First-principles data

We ran HSE on TaIr in Pmma and found that its formation energy is -0.7 eV/atom.

We ran HSE on Rb2FeF5 in P4/mmm (+1.5% uniaxial strain along [001]) and found that its a is 6.281 Å, its unit-cell edge length c is 4.025 Å, its crystal density is 3.365 g/cm³, its ⟨dNN⟩ is 2.199 Å, its smallest first-neighbour distance of fluorine is 1.911 Å and its longest F–neighbour distance in the first coordination sphere is 2.013 Å.

When Co2In in P6_3/mmc is calculated with OFR2, the formation energy is 0.3 eV/atom.

We ran rSCAN on Li6PO5I in F-43m (remark: doubtful) and found that its harmonic average of the effective mass of holes over crystal directions is 3.670 mₑ.

We ran r2SCAN+D3(BJ) on Zr4S4Se3Te in P3m1 and found that its DOS within ~0.4 eV of EF is 0.217 states/eV per atom.

When CdSn3Zn2O6 in Cmm2 is calculated with MS1, the DOS within ~0.4 eV of EF is 0.124 states/eV per atom.

We ran r²SCAN on Cr5Ir in P4/mmm (remark: doubtful) and found that its net spin moment is 0.5 μB per atom.

We ran DFT-LDA on SrPtAu4 in P-6m2 (remark: doubtful: it includes the strain energy of another functional's geometry) and found that its formation energy is -0.5 eV/atom.

We ran rVV10 on As2SeTe2 in R-3m and found that its C33 is 41.10 GPa, its C44 is 19.52 GPa and its isotropic Poisson ratio (VRH) is 0.248.

When Mn4Ni3Al in Immm is calculated with MACE-MPA-0 (machine-learned potential) (remark: doubtful: it relaxed to a cell whose proportions differ from the given one's by over 8%), the volume is 12 Å³/atom.

When Cs2AgBiCl6 double perovskite in Fm-3m is calculated with M05-2X, the computed VBM–CBM gap is 5.5 eV. Measurements on Cs2AgBiCl6 (Fm-3m) find a band gap of 2.77 eV (double perovskite).

When AgCu2I4 in P-42m is calculated with HSE, the computed VBM–CBM gap is 0.0 eV.

When ZrSb2O6F2 in P-3m1 is calculated with DSH, the computed VBM–CBM gap is 5.5 eV.

We ran GGA-PBEsol on thortveitite-type In2Ge2O7 in C2/m and found that its formation energy is -1.7 eV/atom.

When KAu2PO4 in I-42m is calculated with MACE-MPA-0 (machine-learned potential), the lowest zone-center optical phonon frequency (negative if imaginary) is -65.59 cm⁻¹.

We ran HSE on LiMgPdPb in F-43m and found that its DOS within ~0.2 eV of EF is 0.234 states/eV per atom, its mean carrier speed at the Fermi energy is 11.27 10⁵ m/s, its shear modulus (VRH average) is 29.77 GPa, its Young's modulus E in the Hill approximation is 77.81 GPa, its C11 is 84.16 GPa and its C12 is 58.53 GPa.

We ran TASK on CaPbSeO6 in P312 (remark: doubtful) and found that its harmonic average of the effective mass of holes over crystal directions is 4.735 mₑ.

When NiAg2Mn2O6 in R3 is calculated with TM, the net spin moment is 0.2 μB per atom.

When Y2TaAs3O in Immm is calculated with HSE, the Debye temperature from elastic constants is 326.8 K.

We ran HSE on Hf3InP in Cmcm and found that its computed VBM–CBM gap is 0.0 eV.

We ran GGA-PBEsol on Ti3Al3CN5 in P3m1 and found that its DOS within ~0.4 eV of EF is 0.190 states/eV per atom.

We ran GGA-PBEsol on In2Al3P5 in R3m (+2% biaxial strain in the (0001) plane, other dimensions held) and found that its me* is 0.37 mₑ.

We ran r²SCAN on Ge3AsO4F3 in P1 (remark: doubtful: it includes the strain energy of another functional's geometry) and found that its formation energy is -1.6 eV/atom.

We ran HSE on CaPdAgSi2 in I-4m2 and found that its DOS within ~0.2 eV of EF is 0.326 states/eV per atom.

When CaGaAsO in P6_3mc is calculated with r2SCAN+D4, the harmonic average of the effective mass of holes over crystal directions is 0.238 mₑ.

When N in P-1 (+1.5% uniaxial strain along [010]) is calculated with GAM, the computed VBM–CBM gap is 6.6 eV. As measured, N2 (Pa-3) has an optical gap of 8.5 eV (film, 6 K, VUV absorption).

When alpha-AlH3 is calculated with GGA-PBEsol, the lowest zone-center optical phonon frequency (negative if imaginary) is 287.2 cm⁻¹, the average high-frequency dielectric constant is 5.050, the long-wavelength refractive index n∞ averaged over polarisation directions is 2.247 and the linear birefringence (e-ray index minus o-ray index) is 0.045.

When Hf3ZrCN2 in R3m (under uniaxial strain of +3% in the [11-20] direction) is calculated with GGA-PBEsol, the avg. transverse strain εT is -0.707 %.

We ran DD-r2SCANH on SnS2 in Fd-3m and found that its computed minimum direct band gap is 2.520 eV. Experimentally, SnS2 (CdI2 type (C6), P-3m1) has a smallest direct gap of 2.88 eV (direct transition, optical absorption).

We ran DFT-LDA on Cu2ZnSi2 in C2/m (+2% isotropic strain within the (001) plane) and found that its DOS within ~0.2 eV of EF is 0.322 states/eV per atom.

We ran GGA-PBEsol on CsPo in Pbam and found that its volume is 45 Å³/atom.

When FeGe2F6 in P-1 is calculated with HSE, the largest local spin magnetic moment μ_spin is 3.740 μB.